Calculated properties

GaAlPSb [Pmm2] was studied in DFT-PBE, where its E_form equals -0.30 eV/atom.
O9 Sr3 V4 [C2, #5] was studied in PBE+U, where its magnetic moment equals 0.50 μ_B/atom.
Within DFT-PBEsol, Ga3Sb2As [P3m1] (-0.75% biaxial strain in the (0001) plane) is found to have a mean atomic volume of 26.4 Å³ per atom.
Br1 I2 Pb1 Rb1 [P4/mmm, #123] was studied in optB88-vdW, where its computed Eg (direct) equals 1.314 eV.
titania [P3₂21, #154] was studied in DFT-PBEsol, where its CBM effective mass equals 1.17 m₀. When TiO2 (anatase, I41/amd) is measured, the electron mass is 1 m_e (approximate).
ordered PbS₀.₄Se₀.₄Te₀.₂ [I4̄m2, #119] was studied in SevenNet-l3i5 (machine-learned potential), where its mean atomic volume equals 41.0 Å³ per atom.
Within DFT-PBE, Cl1 I2 Na3 [P3̄m1, #164] (+3% biaxial strain parallel to (0001)) is found to have a lattice parameter a of 4.552 Å, a unit-cell parameter c of 10.56 Å, a ρ_calc of 3.139 g cm⁻³, a mean distance to the closest neighbouring atom of 3.131 Å, a shortest center-to-vertex distance in the I coordination polyhedron of 3.239 Å and a longest I bond length in the first coordination shell of 3.241 Å.
TiTaSi4 [F222] was studied in DFT-PBE, where its lattice parameter a equals 4.812 Å, its lattice parameter b equals 8.326 Å, its unit-cell parameter c equals 8.633 Å, its ρ_calc equals 6.552 g cm⁻³ and its mean distance to the closest neighbouring atom equals 2.549 Å.
Within DFT-PBEsol, rock-salt vanadium mononitride is found to have a mean atomic volume of 8.5 Å³ per atom. In the lab, it shows a volume of 8.82 Å³/atom (293 K, diffraction).
ordered InSe₀.₅S₀.₅ [P6₃mc, #186] was studied in PBEsol+D3 (remark: without LO-TO splitting), where its highest-frequency Γ mode without LO–TO splitting equals 282 cm^-1.
aluminum arsenide ((001) plane strained biaxially by -3%, remaining dimensions unchanged) was studied in DFT-r2SCAN, where its strain energy per atom equals 23.98 meV/atom and its mean in-plane stress (negative in compression) equals -5.907 GPa.
Al2 Ba1 [Fd3̄m, #227] was studied in DFT-PBEsol, where its mean atomic volume equals 24.6 Å³ per atom.
Within DFT-PBEsol, ordered Ge₀.₅Si₀.₅O₂ [P2₁/c, #14] (remark: without LO-TO splitting) is found to have a highest-frequency Γ mode without LO–TO splitting of 777 cm^-1.
Cl1 Li4 P1 [R3̄m, #166] (+2% biaxial strain parallel to (0001)) was studied in GW (G0W0 from PBE), where its computed Eg (direct) equals 1.894 eV.
Within DFT-PBEsol, zinc telluride [P6₄22, #181] is found to have a G_VRH of 29.24 GPa, a Young's modulus (Voigt–Reuss–Hill average) of 74.84 GPa, a total energy per atom referenced to the zinc-blende (B3) structure of 127.5 meV/atom, a VRH Poisson's ratio of 0.280 and a polycrystalline longitudinal sound velocity of 3.860 km s⁻¹. Experiment gives ZnTe (F-43m) a shear modulus of 23.5 GPa, a Young's modulus of 61.1 GPa, a Poisson's ratio of 0.31 and a longitudinal speed of sound of 3.8 km/s (298 K).
Within DFT-PBEsol, Ba2ZrTiO6 [P4/mmm] (+2.4% biaxial strain in the (001) plane) is found to have a relative change in the (001) interplanar spacing of -1.342 %.
Within DFT-PBEsol, GaAl3S4 [I-42m] is found to have an E_form of -0.49 eV/atom.
Pt2GeSi [Pmc21] was studied in DFT-PBEsol, where its mean atomic volume equals 15.5 Å³ per atom.
Within CHGNet 0.3.0 (machine-learned potential), zinc-blende ZnS ((111) plane strained biaxially by +1%, remaining dimensions unchanged) is found to have a strain energy per atom of 1.522 meV/atom and a mean in-plane stress (negative in compression) of 1.266 GPa.
ordered CdS₀.₅Se₀.₅ [P3m1, #156] ((112̄0) plane strained biaxially by +2.25%, remaining dimensions unchanged) was studied in Stillinger-Weber (force field), where its strain energy per atom equals 11.18 meV/atom and its mean in-plane stress (negative in compression) equals 2.916 GPa.
Within PET-MAD-S 1.6 (machine-learned potential), cubic niobium mononitride is found to have an E_form of -1.13 eV/atom. When NbN (phase not stated) is measured, the formation enthalpy is -59 kcal/mol (298 K).
Within DFT-PBE, MgSiN2 [R3m] (+3% biaxial strain in the (0001) plane, other dimensions held) (remark: without LO-TO splitting) is found to have a highest-frequency Γ mode without LO–TO splitting of 994 cm^-1. Experiment gives unstrained MgSiN2 (wurtzite-derived orthorhombic, Pna21) a highest zone-centre phonon of 1026 cm⁻¹ (powder, Raman).
NbTi3C4 [R-3m] (+1% biaxial strain in the (0001) plane) was studied in MACE-MPA-0 (machine-learned potential), where its mean atomic volume equals 10.6 Å³ per atom.
Within DFT-r2SCAN, Zn2MgWO6 [I4/m] (remark: doubtful) is found to have a hole effective mass mh* harmonically averaged over directions of 5.577 m₀.